## trigonal FOY
r2SCAN results
formation energy: -4.21 eV per atom
measured: formation enthalpy -1235 kJ/mol (powder, 298 K, oxide melt drop solution calorimetry)

## ordered Ba$_{0.75}$Sr$_{0.05}$Ca$_{0.2}$ [P4/mmm, tetragonal], (001) surface, top layer 2 Ba, then BaCa, 2 Ba and BaSr
r2SCAN results
work function: 2.31 eV

## AlAs, Ti$_\text{Al}$, in the growth that favours it most
r²SCAN with HSE06 band edges results
formation energy with Fermi level in mid gap: 1.72 eV

## AsMnRu [P$\bar{6}$2m, hexagonal], (0001) surface, top layer Ru$_{3}$As$_{2}$, then Mn$_{3}$As and, on the other side, top layer Mn$_{3}$As, then Ru$_{3}$As$_{2}$
r2SCAN results
mean surface energy: 1.64 J/m²
mean tensile surface stress averaged over directions: -0.7 N/m